Calculated properties

At the SevenNet-0 (machine-learned potential) level, Cr₃Cu (Cmmm, No. 65) shows a cell volume per atom of 11.6 Å^3/atom.

According to PBEsol, BaNiF₆ (barium hexafluoronickelate(IV)) (R3̄m, No. 166) has a cell volume per atom of 13.4 Å^3/atom.

According to r²SCAN, Ba₅V₅O₁₄ (P3̄m1, No. 164) (at 4 GPa) has a cell volume per atom of 14.0 Å^3/atom.

According to r2SCAN+rVV10, ordered CGe₀.₅Si₀.₅ (R3m, No. 160) (at 2 GPa) has a cell volume per atom of 11.7 Å^3/atom.

According to r²SCAN, Ge₆Se₅Te (C2/m, No. 12) ((010) biaxial strain, ε = -3%) has a cell volume per atom of 22.3 Å^3/atom.

At the SG4 level, B₄NP₂As (P3m1, No. 156) (at 7.5 GPa) shows a cell volume per atom of 10.2 Å^3/atom.

According to MS2, InMnGaBr₆ (P312, No. 149) has a cell volume per atom of 31.9 Å^3/atom.

According to r2SCAN+D4, C₆H₂B₂Cl₂Se₄ (P1̄, No. 2) has a cell volume per atom of 19.3 Å^3/atom.

According to r²SCAN, ordered Na₀.₅Li₀.₅TaO₃ (R3, No. 146) (ordered, space group R3, 100% unlike pairs) has a cell volume per atom of 11.3 Å^3/atom.

At the r²SCAN level, RaCrS₂ (P4/nmm, No. 129) (ferromagnetically ordered) shows a cell volume per atom of 25.5 Å^3/atom.

At the r²SCAN level, V4CuNi3 (Fmm2) (+1.5% biaxial strain in the (001) plane) shows a cell volume per atom of 12.0 Å^3/atom.

According to PBEsol, Ta₄Mo₂C₃ (P3m1, No. 156) has a cell volume per atom of 13.2 Å^3/atom.

At the PBEsol level, HgFe (P4/mmm) (remark: not the ground state) shows a cell volume per atom of 15.9 Å^3/atom.

At the PBEsol level, Ga₂SnTe (I4̄2d, No. 122) (uniaxial strain ε = +1.5% along [100]) shows a cell volume per atom of 29.7 Å^3/atom.

At the r2SCAN+D3(BJ) level, C₂₈H₂₄N₂O₄S₄ (P1̄, No. 2) (at 3 GPa) shows a cell volume per atom of 8.8 Å^3/atom. Measurements on C28H24N2O4S4 (P-1) at ambient pressure find a volume of 10.78 Å³/atom (296 K, diffraction).

According to rev-vdW-DF2, ordered Hf₀.₈Zr₀.₂S₁.₈Te₀.₂ (P3m1, No. 156) ((0001) biaxial strain, ε = -1%) has a cell volume per atom of 22.6 Å^3/atom.

According to PBEsol, NiAs-type magnesium telluride (P6₃/mmc, No. 194) has a cell volume per atom of 25.8 Å^3/atom. In experiments on MgTe (P63mc), the volume is 33.00 Å³/atom (diffraction).

At the r²SCAN level, Ru₂NiAl (Fm3̄m, No. 225) ((001) biaxial strain, ε = -1%) shows a cell volume per atom of 12.6 Å^3/atom.

At the HSE06 level, LiYbTe2 (R-3m) shows a cell volume per atom of 27.6 Å^3/atom.

According to PBEsol, ordered CoSi₀.₅Ge₀.₅ (P2₁, No. 4) has a cell volume per atom of 11.2 Å^3/atom.

At the r²SCAN level, ordered In₀.₄Al₀.₆P (R3m, No. 160) ((101̄0) biaxial strain, ε = +1.5%) shows a cell volume per atom of 22.9 Å^3/atom.

According to PBEsol, Ba₄SbBr₅ (C2/m, No. 12) has a cell volume per atom of 38.9 Å^3/atom.

According to PET-MAD-S 1.6+D3(BJ) (machine-learned potential), CI₄ (tetraiodomethane) (I4̄2m, No. 121) has a cell volume per atom of 36.6 Å^3/atom.

According to r2SCAN+D3(BJ), RuO₄ (ruthenium tetraoxide) (C2/c, No. 15) ((001) biaxial strain, ε = +2%) has a cell volume per atom of 15.0 Å^3/atom.

At the PBEsol level, PuRh₂Si₂ (I4/mmm, No. 139) ((100) biaxial strain, ε = +1%) (remark: not the ground state) shows a cell volume per atom of 16.2 Å^3/atom.

According to rev-vdW-DF2, C₆N₄ (ethenetetracarbonitrile) (P2₁/c, No. 14) ((010) biaxial strain, ε = +0.8%) has a cell volume per atom of 15.2 Å^3/atom.

According to PBEsol, Ba₂CaRuSe₆ (I4/m, No. 87) ((001) biaxial strain, ε = -1.2%) has a cell volume per atom of 26.3 Å^3/atom.

According to r²SCAN, LaOsSbO₆ (P312, No. 149) has a cell volume per atom of 14.0 Å^3/atom.

According to r²SCAN, YWF6 (Fm-3m) (-0.5% biaxial strain in the (001) plane) has a cell volume per atom of 18.6 Å^3/atom.

At the LDA level, CSe₂ (carbon diselenide) (P4₂/mnm, No. 136) (at 2 GPa) shows a cell volume per atom of 22.2 Å^3/atom.

At the r²SCAN level, ScBN₂ (C2/m, No. 12) (uniaxial strain ε = -2% along [100]) shows a cell volume per atom of 9.3 Å^3/atom.

According to r²SCAN, Cd2PtSn (Cmc21) (+0.5% uniaxial strain along [001]) has a cell volume per atom of 21.1 Å^3/atom.